DFT results

[GGA-PBEsol] monoclinic hafnium oxide, +2.4% biaxial strain in the (001) plane, other dimensions held: computed electronic band gap = 3.9 eV; vs measured: unstrained HfO2 (monoclinic, P21/c): band gap 5.7 eV
[r²SCAN] Al4N3P [Cm, #8]: avg. NN distance at the P site (4 neighbors) = 2.204 Å
[WC] MoN5Nb2Zr2 [R3m, #160]: formation energy per atom = -1.5 eV/atom
[GGA-PBE] O8SiTi3 [Cmmm, #65] (remark: doubtful: it includes the strain energy of another functional's geometry): formation energy per atom = -2.8 eV/atom
[GGA-PBEsol] ScAlN2 [Cm]: volume per atom = 10 Å^3/atom
[GGA-PBEsol] Ta5TiC3Si3 [Cm], -2.25% biaxial strain in the (001) plane, other dimensions held: ⟨dNN⟩ = 2.207 Å, shortest C nearest-neighbour distance = 2.057 Å, longest C bond length in the first coordination shell = 2.344 Å
[GFN1-xTB (tight binding)] CGe2Si [P3m1, #156], at 0.5 GPa: electronic density of states near the Fermi level (within about 0.2 eV) = 0.452 states/eV per atom, average electron speed at the Fermi level = 5.250 10⁵ m/s
[PET-OMAD-S (machine-learned potential)] Ga3N4Y [Cm, #8]: volume per atom = 13 Å^3/atom
[GGA-PBEsol] FeCo2Pt3Ni2 [P4mm]: net magnetization = 1.1 μB/atom
[GGA-PBE] VWS2Se2 [P-6m2] (remark: doubtful: it includes the strain energy of another functional's geometry): formation energy per atom = -0.7 eV/atom
[SevenNet-0 (machine-learned potential)] Al4AsP3 [P-43m, #215] (remark: without LO-TO splitting): ω_max(Γ) = 383 cm^-1
[MACE-MPA-0 (machine-learned potential)] MgSiO3 [R3c] (remark: without LO-TO splitting): ω_max(Γ) = 823 cm^-1; vs measured: MgSiO3 (R-3): highest zone-centre phonon 802 cm⁻¹ (powder, 293 K, Raman spectroscopy)
[GGA-PBEsol] Ga5AlN4As2 [P3m1]: K0 = 115 GPa
[GGA-PBEsol] GeSiV [P4mm, #99]: electronic density of states near the Fermi level (within about 0.4 eV) = 0.450 states/eV per atom
[GGA-PBEsol] CdGa4MgO8 [F-43m, #216], +2% biaxial strain in the (001) plane: effective mass of electrons = 0.23 m_e
[EAM (force field)] Ag2Au4NiPt [P4/mmm, #123]: C11 = 232.3 GPa, C12 = 67.85 GPa, C13 = 139.9 GPa, C33 = 198.0 GPa, C44 = 51.58 GPa
[GGA-PBEsol] C3NbTa2 [P-6m2, #187]: volume per atom = 13 Å^3/atom
[PET-OMat-S (machine-learned potential)] GaNaSe2 [I-42d, #122]: volume per atom = 28 Å^3/atom
[GGA-PBEsol] rhombohedral cesium germanium iodide, -0.5% biaxial strain in the (11-20) plane: mh* (harmonic average over directions) = 0.142 m_e, energy relative to the unstrained structure = 0.173 meV atom⁻¹, ⟨σ∥⟩ (tension positive) = -0.136 GPa
[PBE+D4] AlAs4GaIn2 [Pmm2, #25], -2.4% biaxial strain in the (100) plane (remark: doubtful: the gap is so narrow that the bands may be inverted): mh* (harmonic average over directions) = 0.070 m_e
[r²SCAN] Ni4SiGe3 [Pm], +1.2% shear strain between [001] and [010]: ⟨dNN⟩ = 2.310 Å, shortest Ge nearest-neighbour distance = 2.319 Å, longest Ge bond length in the first coordination shell = 2.818 Å
[r²SCAN] LiBeP [P4/nmm], +1% biaxial strain in the (001) plane: energy relative to the unstrained structure = 1.237 meV atom⁻¹, ⟨σ∥⟩ (tension positive) = 1.896 GPa
[r²SCAN] MoNbP4Ta2 [Pm, #6]: computed electronic band gap = 0.0 eV
[r²SCAN] BC2Nb [P3m1, #156]: formation energy per atom = 0.5 eV/atom
[PET-OMAD-S (machine-learned potential)] orthorhombic CsPbBr3 [Pnma], -1.2% biaxial strain in the (001) plane: volume per atom = 36 Å^3/atom; vs measured: unstrained CsPbBr3 (Pnma): volume 39.66 Å³/atom (293 K, diffraction)
[r²SCAN] SnO2 (tin dioxide), 2D sheet, on the lattice of PtO2: E_vac − E_CBM = 5.2 eV
[PBE0@PBE] Zn2PI, sheet (remark: doubtful): E_vac − E_CBM = 2.0 eV
[GGA-PBE] HgMgSe2 [R3m, #160], -0.8% biaxial strain in the (0001) plane: volume per atom = 29 Å^3/atom
[PET-OMAD-S+D3(BJ) (machine-learned potential)] In4Te2SeS [P3m1] (remark: without LO-TO splitting): ω_max(Γ) = 245 cm^-1
[GGA-PBE] Ni4O5Zn [Immm, #71], +1% biaxial strain in the (001) plane: net magnetization = 0.8 μB/atom
[GGA-PBEsol] CaO6Sn2Sr [P4/mmm, #123], at 1.5 GPa: relative volume change = -0.910 %
[GGA-PBE] Bi2FeLaO6 [R3, #146]: volume per atom = 15 Å^3/atom